Q: What does DFT (PBE) give for Mo4CoPtNi2 in P4/mmm (on the lattice of Fe4CoPtNi2)?
A: The density of states N(E) averaged over approximately EF ± 0.2 eV is 0.816 states/eV per atom.

Q: What does PET-OMat-S (machine-learned potential) give for vacancy-ordered double perovskite caesium hexachloroplumbate(IV) in Fm-3m, No. 225 (at 3 GPa)?
A: The atomic volume is 29 Å³/atom.
In experiments on Cs2PbCl6 (Fm-3m) at ambient pressure, the volume is 31.57 Å³/atom (diffraction).

Q: What does PET-OMAD-S (machine-learned potential) give for ordered In0.5Ga0.375Al0.125N in Pm, No. 6 (+1% biaxial strain in the (001) plane)?
A: The elastic strain energy is 1.925 meV atom⁻¹ and the avg. in-plane stress (+ = tension) is 2.364 GPa.

Q: What does DFT (PBE) give for GeSi2O6 in C222, No. 21 (at 3 GPa)?
A: The maximum distance from Si to its first-shell neighbors is 1.629 Å and the relative volume change is -2.569 %.